DFT results

- RuN3O3Br [P63mc]: LDA calculated direct band gap 1.064 eV
- C₇H₄I₂O [P2₁, #4]: HISS calculated direct band gap 3.560 eV
- Be₃Hg₃SeTe₅ [P3m1, #156], +2% [0001] uniaxial strain: HSE06 calculated direct band gap 0.219 eV
- germanium(II) iodide (GeI₂) [P6₃mc, #186], constrained to the GeAt₂ lattice: HSE06 calculated direct band gap 2.746 eV; vs experimental value: unstrained GeI2 (P-3m1): band gap = 2.59 eV (optical measurement)
- K4Na2SbBi [P-6m2], -3.6% uniaxial strain along [1-100]: HSE06 calculated direct band gap 0.545 eV, strain-induced change in total energy 4.069 meV per atom, uniaxial stress (tension positive) -1.151 GPa
- silver disilicate (Ag₆Si₂O₇) [P2/c, #13]: r2SCAN0 calculated direct band gap 2.732 eV
- sodium trichloride (NaCl₃) [R3̄m, #166], -0.5% [11̄00] uniaxial strain: DSH calculated direct band gap 5.537 eV
- Sc₆S₂Se₂Te₅ [C2/m, #12], at 0.5 GPa: MS-PBEl calculated direct band gap 0.898 eV
- keatite (silicon dioxide) [P4₃2₁2, #96], -4.5% strain along the [110] axis, no transverse cell relaxation: HSE06 calculated direct band gap 7.580 eV; vs experimental value: unstrained SiO2 (P42/mnm): optical gap = 8.75 eV (single crystal, 290 K, optical absorption threshold)
- BaBi₂Sc₂S₇ [R32, #155]: HSE06 calculated direct band gap 3.492 eV
- LiNGeO [R3̄, #148]: evGW0@PBEsol calculated direct band gap 3.062 eV
- ordered Cd₀.₅Hg₀.₅S [R3m, #160], +1.5% equibiaxial strain in (101̄0), other strain components zero: HSE06 calculated direct band gap 0.997 eV, strain-induced change in total energy 4.655 meV per atom, mean in-plane stress (negative in compression) 1.889 GPa
- Pb₄CdSe₅ [I4/mmm, #139]: r2SCAN calculated direct band gap 0.932 eV
- Pb2SeBr2 [R-3m], -1.2% uniaxial strain along [1-100]: r2SCAN+rVV10 calculated direct band gap 1.720 eV
- C₁₅H₁₀O₂ [P1̄, #2], at 0.5 GPa: LDA calculated direct band gap 1.516 eV
- C4Cl6 [C2/m], at 6 GPa: vdW-DF3-opt1 calculated direct band gap 3.189 eV
- MgGeF6 [P-31c], on the lattice of MgTiF6: LDA calculated direct band gap 5.568 eV
- Ac₂HfN₂Te₂ [I4/mmm, #139]: HSE06 calculated direct band gap 1.511 eV, median optical transition energy 5.655 eV
- PbSnCdSe₃ [Imm2, #44]: r2SCAN-L calculated direct band gap 0.972 eV
- Mg2Cd2HgTe5 [Cm], +1% biaxial strain in the (001) plane: HSE06 calculated direct band gap 1.706 eV
- carbon dioxide (CO₂) [Cmce, #64]: DD-r2SCANH calculated direct band gap 12.49 eV
- InGaAl₃Sb₅ [R3m, #160], under biaxial strain of -3% in the (0001) plane: HSE06 calculated direct band gap 1.116 eV
- MgIn₂SnN₄ [I4̄2m, #121], constrained to the MgIn₂GeN₄ lattice: BLYP calculated direct band gap 0.524 eV
- C18H4F4N4S4 [P-1], at 1.5 GPa: HSE06+D3 calculated direct band gap 2.227 eV, harmonic mean of the directional hole effective masses 1.573 m0
- C7H5BrTe2 [P21]: HSE06+D3(BJ) calculated direct band gap 0.832 eV
- InGaS₃ [Cmc2₁, #36], under biaxial strain of -1.2% in the (010) plane: HSE06+D3(BJ) calculated direct band gap 3.147 eV; vs experimental value: unstrained InGaS3 (P61): band gap = 2.73 eV (imaging spectroscopic ellipsometry)
- LiVRhTl [F4̄3m, #216]: sX-LDA calculated direct band gap 0.661 eV
- TiPt2S2Se4 [Cm]: rev-vdW-DF2 calculated direct band gap 0.384 eV
- C₂₆H₁₈Se₂ [P1̄, #2], at 2 GPa: DD-PBE0 calculated direct band gap 3.247 eV
- K₂RuO₂F₄ [C2/m, #12]: DD-r2SCANH calculated direct band gap 5.623 eV
- InGaAl₆As₈ [Cm, #8]: r2SCAN0 calculated direct band gap 2.816 eV
- CsZnCdBO₃Cl₂ [R3, #146], at 1.5 GPa: mBJ calculated direct band gap 6.042 eV